At the MEAM (force field) level, L12 Ni$_{3}$Pt in Pm$\bar{3}$m, cubic (+2.4% [110]/[001] shear strain) shows an E$_{strained}$ − E$_{unstrained}$ of 2.447 meV atom⁻¹ and a shear component of the stress tensor of 2.733 GPa.

According to HSE06, monoclinic Cd$_{3}$Sn$_{3}$STe$_{5}$ in Cm, monoclinic has a calculated band gap of 0.00 eV.

According to PBEsol, rhombohedral Zr$_{6}$NO in R$\bar{3}$, rhombohedral has a bulk modulus B of 142 GPa.

According to HSE06, MgCdHg2Se4 in P3m1 (-3% biaxial strain in the (0001) plane) has a calculated E$_{g}$^dir of 0.505 eV.

At the r²SCAN level, CoNi4Cu3 in P2/m (-1% biaxial strain in the (001) plane) shows a density of states N(E) averaged over approximately E$_{F}$ ± 0.2 eV of 0.836 states/eV per atom, an electron spin polarization in an energy window around E$_{F}$ of -60.64 % and a largest atomic spin magnetic moment of 1.984 Bohr magnetons.

According to OFR2, trigonal Sb$_{2}$AlNAs$_{2}$ in P$\bar{3}$m1, trigonal has a ΔE$_{f}$ of 0.23 eV per atom.

At the HSE06 level, cubic PdErAs in F$\bar{4}$3m, cubic (using the ErPdSb cell parameters) shows a calculated band gap of 0.00 eV.

At the PBEsol level, monoclinic Cu$_{2}$SiSe$_{3}$ in Cc, monoclinic ((100) biaxial strain, ε = +1.5%) shows a calculated E$_{g}$^dir of 0.214 eV.

At the OFR2 level, rhombohedral Ag$_{6}$Au in R$\bar{3}$m, rhombohedral (at a pressure of 10 GPa) shows a density of states N(E) averaged over approximately E$_{F}$ ± 0.2 eV of 0.266 states/eV per atom.

According to r2SCANh, trigonal Hg$_{3}$Mg$_{3}$Se$_{4}$Te$_{2}$ in P3m1, trigonal has a calculated E$_{g}$^dir of 0.529 eV.

At the LDA level, Ti2PSe2 in R-3m shows a density of states N(E) averaged over approximately E$_{F}$ ± 0.2 eV of 0.424 states/eV per atom.

At the MVS level, alpha′-Ag3In in Pm-3m (+2.4% uniaxial strain along [111]) shows a density of states N(E) averaged over approximately E$_{F}$ ± 0.2 eV of 0.287 states/eV per atom and a mean Fermi speed of 12.80 10⁵ m/s.

According to r²SCAN, tetragonal Pt$_{2}$CoW in I4/mmm, tetragonal (ferromagnetic (101) planes stacked antiferromagnetically) has a magnetic moment per atom of 0.00 μB per atom.

At the r2SCAN+D3(BJ) level, 1T-niobium disulfide in P$\bar{3}$m1, trigonal (+2.4% uniaxial deformation along [1$\bar{1}$00], cell otherwise fixed) shows an average nearest-neighbor distance of 2.476 Å, a d$_{min}$(S–first shell) of 2.476 Å and a longest S bond length in the first coordination shell of 2.486 Å.

According to PBEsol+DMFT, tetragonal HfCo$_{2}$Si$_{2}$ in I4/mmm, tetragonal has a maximum PM-phase persistent d-shell moment of 0.134 Bohr magnetons, a highest instantaneous on-site magnetic moment of the d electrons of 1.347 Bohr magnetons and a quasiparticle mass enhancement 1/Z of 1.231.

According to rev-vdW-DF2, monoclinic ordered In$_{0.75}$Ga$_{0.25}$S in Cm, monoclinic has a V/N of 25.5 Å³/atom.

At the PBEsol level, normal spinel magnesium aluminate (+1.5% uniaxial deformation along [111], cell otherwise fixed) shows a calculated band gap of 5.03 eV.

At the HSE06+D3(BJ) level, C6H13ClN2 in Cmc21 shows a softest optical mode frequency at q = 0 (negative if unstable) of -58.34 cm^-1.

At the r2SCAN+D3(BJ) level, trigonal ZrHf$_{2}$Se$_{4}$Te$_{2}$ in P$\bar{3}$m1, trigonal ((0001) biaxial strain, ε = +1%) shows an out-of-plane strain normal to (0001) of -0.539 %.

According to HSE06, monoclinic Au$_{2}$PtLa in C2/c, monoclinic (at a pressure of 1.5 GPa) has a calculated band gap of 0.00 eV.

At the r²SCAN level, orthorhombic CuFe$_{2}$Ba$_{3}$O$_{8}$ in Pmmm, orthorhombic shows a ΔE$_{f}$ of -2.12 eV per atom.

At the r²SCAN level, wurtzite beryllium oxide (+3.6% [11$\bar{2}$0]/[1$\bar{1}$00] shear strain) shows an E$_{strained}$ − E$_{unstrained}$ of 4.618 meV atom⁻¹ and a shear component of the stress tensor of 5.979 GPa.

At the MACE-MPA-0+D3(BJ) (machine-learned potential) level, tetragonal Bi$_{2}$Ca$_{2}$SrBaO in I4mm, tetragonal shows a ΔE$_{f}$ of -1.65 eV per atom.

At the BLYP level, huanzalaite (magnesium tungstate) shows a CBM effective mass of 2.23 m_0.

At the N12 level, rhombohedral ordered In$_{0.6}$Al$_{0.4}$P$_{0.6}$As$_{0.4}$ in R3m, rhombohedral (-3.6% equibiaxial strain in (0001), other strain components zero) shows a calculated E$_{g}$^dir of 0.884 eV.

At the r²SCAN level, NiPtPdCu in F-43m shows a ΔE$_{f}$ of -0.08 eV per atom.

At the PBEsol level, α-zinc phosphide in P4$_{2}$/nmc, tetragonal (+1.2% uniaxial strain parallel to [001]) shows a V/N of 18.0 Å³/atom. Experiment gives unstrained Zn3P2 (P42/nmc) a volume of 18.59 Å³/atom (diffraction).

At the PBEsol level, monoclinic In$_{2}$Sr$_{2}$O$_{2}$S$_{3}$ in C2/m, monoclinic shows a V/N of 20.7 Å³/atom.

According to PET-OMat-S (machine-learned potential), orthorhombic InIrPdCa$_{2}$ in Pmmm, orthorhombic has a relative energy vs. the Pmmn ordering with 0% heteroatomic pairs of -2.195 meV atom⁻¹.

According to PBEsol, Ag4In3Sn3 in P3m1 has a ΔE$_{f}$ of -0.01 eV per atom.

According to r²SCAN, trigonal LuBaP$_{2}$O$_{8}$ in P$\bar{3}$m1, trigonal ((0001) biaxial strain, ε = -2%) has an out-of-plane strain normal to (0001) of 1.910 %.

At the MACE-MPA-0 (machine-learned potential) level, trigonal ordered Cd$_{0.5}$Hg$_{0.5}$S$_{0.5}$Se$_{0.5}$ in P3m1, trigonal ((0001) biaxial strain, ε = -1.6%) shows a V/N of 28.1 Å³/atom.